First-principles data

r2SCAN+rVV10 run on monoclinic WVTe4 (Cm) finished: cell parameter a = 14.29 Å, cell length b = 3.495 Å, c lattice constant = 6.367 Å, density = 8.277 g/cm^3, average distance from each atom to its closest neighbor = 2.700 Å, lattice angle β of the conventional cell = 109.9 °
r²SCAN run on Au2In2Sb (P3m1), at 2 GPa finished: cell parameter a = 4.419 Å, c lattice constant = 7.043 Å, density = 10.39 g/cm^3, average distance from each atom to its closest neighbor = 2.812 Å, minimum distance from Au to its nearest neighbors = 2.723 Å, maximum first-shell bond length around gold = 2.913 Å
HSE run on Pb2MgSe3 (Immm), +2% biaxial strain in the (001) plane finished: cell parameter a = 4.226 Å, cell length b = 6.159 Å, c lattice constant = 12.54 Å, density = 6.875 g/cm^3, average distance from each atom to its closest neighbor = 2.882 Å, minimum distance from Se to its nearest neighbors = 2.785 Å
HSE06+D3 run on monoclinic KSbI4 (C2/m), +1.5% isotropic strain within the (100) plane finished: cell parameter a = 13.92 Å, cell length b = 4.529 Å, c lattice constant = 8.836 Å, density = 4.108 g/cm^3, average distance from each atom to its closest neighbor = 3.105 Å, minimum distance from I to its nearest neighbors = 2.997 Å
GGA-PBEsol run on tetragonal Fe7Pb (I4/mmm) finished: cell parameter a = 4.032 Å, c lattice constant = 12.25 Å, density = 9.975 g/cm^3, average distance from each atom to its closest neighbor = 2.480 Å
r²SCAN run on tetragonal Pd5PbAs (P4/mmm) finished: cell parameter a = 4.042 Å, c lattice constant = 7.208 Å, density = 11.48 g/cm^3, average distance from each atom to its closest neighbor = 2.606 Å, minimum distance from As to its nearest neighbors = 2.504 Å, maximum first-shell bond length around arsenic = 2.504 Å
GGA-PBEsol run on tetragonal Gd2MoO6 (I-42m) finished: cell parameter a = 4.101 Å, c lattice constant = 15.53 Å, density = 6.439 g/cm^3, average distance from each atom to its closest neighbor = 2.004 Å
r²SCAN run on orthorhombic CaYCo2Ga (Imm2) finished: cell parameter a = 3.953 Å, cell length b = 5.354 Å, c lattice constant = 8.650 Å, density = 5.743 g/cm^3, average distance from each atom to its closest neighbor = 2.570 Å
GGA-PBEsol run on tetragonal Ti5Mn4Co (P4/mmm) finished: cell parameter a = 2.935 Å, c lattice constant = 14.67 Å, density = 6.808 g/cm^3, average distance from each atom to its closest neighbor = 2.531 Å
r²SCAN run on rhombohedral Mn3Cr5Fe3Si5 (R3m) (remark: doubtful) finished: cell parameter a = 8.147 Å, c lattice constant = 10.10 Å, density = 6.291 g/cm^3, average distance from each atom to its closest neighbor = 2.412 Å, minimum distance from Si to its nearest neighbors = 2.356 Å, maximum first-shell bond length around silicon = 3.112 Å
GGA-PBEsol run on rhombohedral Si3Ru2C2N3 (R3m), at p = 16 GPa finished: cell parameter a = 2.752 Å, c lattice constant = 38.39 Å, density = 6.974 g/cm^3, average distance from each atom to its closest neighbor = 1.934 Å, mean bond length between the Ru site and its 6 nearest neighbours = 2.227 Å
r²SCAN run on Zr6C2N (P-31m) finished: cell parameter a = 5.736 Å, c lattice constant = 5.386 Å, density = 6.335 g/cm^3, average distance from each atom to its closest neighbor = 2.289 Å
GGA-PBEsol run on Fe3Cu5 (P2/m) (remark: doubtful) finished: cell parameter a = 5.109 Å, cell length b = 3.479 Å, c lattice constant = 5.122 Å, density = 8.855 g/cm^3, average distance from each atom to its closest neighbor = 2.473 Å, lattice angle β of the conventional cell = 91.18 °
r²SCAN run on Sc4AsS4 (C2/m), +1.5% uniaxial strain along [100] finished: cell parameter a = 12.62 Å, cell length b = 3.714 Å, c lattice constant = 9.187 Å, density = 3.431 g/cm^3, average distance from each atom to its closest neighbor = 2.582 Å, minimum distance from Sc to its nearest neighbors = 2.536 Å
r²SCAN run on B2 CoAl finished: cell parameter a = 2.823 Å, density = 6.340 g/cm^3, average distance from each atom to its closest neighbor = 2.445 Å; vs experiment: a = 2.86 Å, density 6.04 g/cm³ (cubic, theoretical density)
HSE run on trigonal AgLi2IrH6 (P-3m1), +1% isotropic strain within the (0001) plane finished: cell parameter a = 4.829 Å, c lattice constant = 5.440 Å, density = 4.836 g/cm^3, average distance from each atom to its closest neighbor = 1.796 Å, minimum distance from Li to its nearest neighbors = 2.018 Å, maximum first-shell bond length around lithium = 2.018 Å
r²SCAN run on TiSi2-type RuAl2 finished: cell parameter a = 4.707 Å, cell length b = 7.979 Å, c lattice constant = 8.783 Å, density = 6.244 g/cm^3, average distance from each atom to its closest neighbor = 2.570 Å, minimum distance from Ru to its nearest neighbors = 2.570 Å; vs experiment: a = 4.715 Å (on the paper's own axes), density 6.206 g/cm³ (X-ray)
r²SCAN run on Sn6GeSi3 (R3m), -1.5% biaxial strain in the (0001) plane finished: cell parameter a = 4.274 Å, c lattice constant = 53.95 Å, density = 5.074 g/cm^3, average distance from each atom to its closest neighbor = 2.597 Å, minimum distance from Si to its nearest neighbors = 2.406 Å, maximum first-shell bond length around silicon = 2.617 Å
HSE06+D3 run on trigonal W2SSe2Te (P3m1), -0.8% isotropic strain within the (0001) plane finished: cell parameter a = 3.259 Å, c lattice constant = 13.30 Å, density = 9.299 g/cm^3, average distance from each atom to its closest neighbor = 2.505 Å, minimum distance from W to its nearest neighbors = 2.410 Å, maximum first-shell bond length around tungsten = 2.679 Å
r²SCAN run on tetragonal Cu2NiSn (P4/mmm), under uniaxial strain of -3% in the [110] direction finished: cell parameter a = 3.652 Å, c lattice constant = 3.985 Å, density = 9.517 g/cm^3, average distance from each atom to its closest neighbor = 2.539 Å, minimum distance from Ni to its nearest neighbors = 2.539 Å, maximum first-shell bond length around nickel = 2.703 Å
r²SCAN run on hexagonal Hf3PdCoCuAl3 (P-6) finished: cell parameter a = 7.051 Å, c lattice constant = 3.365 Å, density = 9.689 g/cm^3, average distance from each atom to its closest neighbor = 2.556 Å
r²SCAN run on cubic Ir7In (Fm-3m) finished: cell parameter a = 7.799 Å, density = 20.45 g/cm^3, average distance from each atom to its closest neighbor = 2.757 Å
HSE run on NiAs-type MgTe (P63/mmc) finished: cell parameter a = 4.196 Å, c lattice constant = 6.830 Å, density = 4.844 g/cm^3, average distance from each atom to its closest neighbor = 2.964 Å, minimum distance from Te to its nearest neighbors = 2.964 Å, maximum first-shell bond length around tellurium = 2.964 Å; vs experiment: MgTe (wurtzite, P63mc): density 3.85 g/cm³
GGA-PBEsol run on hexagonal FePdNi6 (P-6m2) finished: cell parameter a = 5.017 Å, c lattice constant = 4.075 Å, density = 9.615 g/cm^3, average distance from each atom to its closest neighbor = 2.475 Å
GGA-PBEsol run on orthorhombic FePdNi (Amm2) finished: cell parameter a = 3.706 Å, cell length b = 3.615 Å, c lattice constant = 10.97 Å, density = 9.984 g/cm^3, average distance from each atom to its closest neighbor = 2.525 Å, minimum pair distance r_min around Pd sites = 2.546 Å
r²SCAN run on tetragonal CoCuAl2 (I4/mmm), under uniaxial strain of -1% in the [110] direction finished: cell parameter a = 4.025 Å, c lattice constant = 11.85 Å, density = 6.107 g/cm^3, average distance from each atom to its closest neighbor = 2.463 Å, minimum distance from Al to its nearest neighbors = 2.453 Å, maximum first-shell bond length around aluminum = 2.962 Å
GGA-PBEsol run on rhombohedral Fe2Se3 (R-3), spin polarisation off finished: cell parameter a = 6.054 Å, c lattice constant = 14.97 Å, density = 7.310 g/cm^3, average distance from each atom to its closest neighbor = 2.344 Å
r²SCAN run on Zn2LaAuTe4 (P2/m), at 3 GPa (remark: doubtful: the cell's symmetry or starting geometry may have kept it from a lower structure) finished: cell parameter a = 6.984 Å, cell length b = 4.275 Å, c lattice constant = 7.392 Å, density = 7.741 g/cm^3, average distance from each atom to its closest neighbor = 2.760 Å, minimum distance from Zn to its nearest neighbors = 2.636 Å
GGA-PBEsol run on monoclinic MgCdZn2O4 (Pm) finished: cell parameter a = 5.332 Å, cell length b = 3.315 Å, c lattice constant = 5.820 Å, density = 5.351 g/cm^3, average distance from each atom to its closest neighbor = 1.988 Å, lattice angle β of the conventional cell = 90.44 °
GGA-PBEsol run on triclinic V2AgO6 (P-1), at p = 4 GPa finished: cell parameter a = 3.572 Å, cell length b = 4.938 Å, c lattice constant = 6.511 Å, density = 5.131 g/cm^3, average distance from each atom to its closest neighbor = 1.765 Å, minimum distance from O to its nearest neighbors = 1.670 Å
r²SCAN run on monoclinic Y2FeCoGe4 (C2), +1.5% isotropic strain within the (001) plane finished: cell parameter a = 9.377 Å, cell length b = 16.72 Å, c lattice constant = 5.763 Å, density = 6.771 g/cm^3, average distance from each atom to its closest neighbor = 2.489 Å, minimum distance from Fe to its nearest neighbors = 2.255 Å
GGA-PBEsol run on cubic FeIrCuZn (F-43m) finished: cell parameter a = 5.877 Å, density = 12.34 g/cm^3, average distance from each atom to its closest neighbor = 2.545 Å